Computed values

SrGe₄O₉ in #5 by r2SCAN => aa component of the lattice thermal conductivity tensor at room temperature (BTE with r2SCAN force constants) 4.98 W/(m K), κ_lat,b (300 K, BTE, r2SCAN) 3.72 W/(m K), κ_ph ∥ c (300 K, BTE, r2SCAN) 7.78 W/(m K), cutoff MFP giving half of the total lattice thermal conductivity at room temperature by the BTE with the r2SCAN meta-GGA 24.2 nm, isotopically pure average lattice thermal conductivity at room temperature (r2SCAN, BTE) 5.37 W/(m K), r2SCAN BTE 4ph share of heat-carrying phonon scattering at room temperature 4.1 %
wurtzite GaAs in P63mc by r2SCAN => volume 22.8 Å3/atom; vs experiment: GaAs (F-43m): volume 22.59 Å³/atom (diffraction)
SrCu2Sb2 in P4/nmm by r2SCAN, from the optical spectrum => Drude plasma frequency 4.70 eV
Y₃GaO₆ in #36 by r2SCAN, quasi-harmonic to first order => r²SCAN orientation-averaged coefficient of linear thermal expansion at room temperature 8.5 10⁻⁶/K, mean linear CTE (300–1000 K, r2SCAN) 9.8 10⁻⁶/K, mode-averaged Grüneisen parameter at room temperature calculated with the r²SCAN functional 1.52, constant-volume thermal pressure coefficient at room temperature from the r2SCAN functional 3.73 MPa/K; vs experiment: linear thermal expansion coefficient 10.7 10⁻⁶/K (polycrystal, 69.98% dense, 295 to 1273 K, dilatometry)
yttrium fluoride in #165 by r2SCAN => volume 11.5 Å3/atom; vs experiment: YF3 (Pnma): volume 11.96 Å³/atom (diffraction)
Ti₄CrBi₂ in #140 by Meep, on r2SCAN => WGP extinction ratio at 365 nm 38.4 dB, 365 nm transmittance as a wire-grid polarizer 64 %
Mg₅SeS₄ in #87, pair: S Se by PET-MAD, in a cluster expansion on structures that the potential relaxed and DFT didn't => antisite concentration at 1000 K from a cluster expansion fitted to a machine-learned potential 80 %, chemical ordering energy from a cluster expansion fitted to a machine-learning potential 0.0 meV per atom
Nd₂ZnSi₃ in #44 by r2SCAN (remark: 4f moments left out) => magnetization M 0.00 Bohr magnetons per atom
Mg₂SnGeN₄ in #31 by HSE06 => calculated bandgap energy 2.73 eV
MoAlB MAB phase in #63 by r2SCAN => energy width of the hyperbolic regime 0.04 eV, chroma √(a*² + b*²) 5, lightness index L* 73, colour coordinate a* -1, b* component in CIE L*a*b* color space -4, minimum ħω_p over polarizations 1.77 eV
cubic K₂LiAlF₆ by r2SCAN+rVV10 => ΔH_f -3.56 eV per atom
ZnAl in #166, (101̄1) face by r2SCAN+D4 => vacuum work function 4.24 eV
Zn2TeS in P-4m2 by HSE06 => volume 24.2 Å3/atom
TlNbS₂ in #187 by r2SCAN => energy width of the hyperbolic regime 0.00 eV, chroma √(a*² + b*²) 6, lightness index L* 67.1, colour coordinate a* -4, b* component in CIE L*a*b* color space -5, minimum ħω_p over polarizations 1.88 eV
BaSnS₂ in #14 by r2SCAN+rVV10 => volume 28.8 Å3/atom; vs experiment: volume 28.57 Å³/atom (diffraction)
Na₂USe₃ in #12 by r2SCAN+rVV10 => ΔH_f -1.53 eV per atom